{"compound": "Zr₂CrN", "space_group": "No. 164", "method": "PBEsol", "volume per atom [Å^3/atom]": 15}
{"compound": "Ti₃AlN", "space_group": "No. 127", "method": "PET-OMat-S (machine-learned potential)", "volume per atom [Å^3/atom]": 14}
{"compound": "IrRh", "space_group": "No. 166", "method": "r2SCAN", "volume per atom [Å^3/atom]": 14}
{"compound": "SrCuSi", "space_group": "I41md", "method": "r2SCAN", "volume per atom [Å^3/atom]": 22}
{"compound": "InNbO₃", "space_group": "No. 160", "method": "r2SCAN", "volume per atom [Å^3/atom]": 14}
{"compound": "In₂GaAlS₄", "space_group": "No. 82", "method": "PBEsol", "volume per atom [Å^3/atom]": 24}
{"compound": "RhClBr₂", "space_group": "No. 12", "method": "HSE06+D3", "volume per atom [Å^3/atom]": 25}
{"compound": "Ag₂CdSnTe₄", "space_group": "No. 121", "method": "r2SCAN+SOC", "volume per atom [Å^3/atom]": 34}
{"compound": "CsLaS₂", "space_group": "No. 166", "method": "r2SCAN50", "volume per atom [Å^3/atom]": 33}
{"compound": "KLi₂F₃", "space_group": "No. 71", "system": "+1.6% equibiaxial strain in (010)", "method": "r2SCAN", "volume per atom [Å^3/atom]": 12}
{"compound": "CaMgS2", "space_group": "R-3m", "method": "r2SCAN", "volume per atom [Å^3/atom]": 20}
{"compound": "Au₃PSe₄", "space_group": "No. 121", "method": "LDA+U", "volume per atom [Å^3/atom]": 23}
{"compound": "InMnGaF₆", "space_group": "No. 149", "method": "PBEsol", "volume per atom [Å^3/atom]": 16}
{"compound": "YSc2InN", "space_group": "P4/mmm", "system": "+1.5% uniaxial strain along [110]", "method": "r2SCAN", "volume per atom [Å^3/atom]": 19}
{"compound": "D022-TiGa₃", "method": "LDA", "volume per atom [Å^3/atom]": 15, "expt.": "volume = 15.67 Å³/atom (diffraction)"}
{"compound": "Ta₅Mo", "space_group": "No. 10", "method": "r2SCAN", "volume per atom [Å^3/atom]": 18}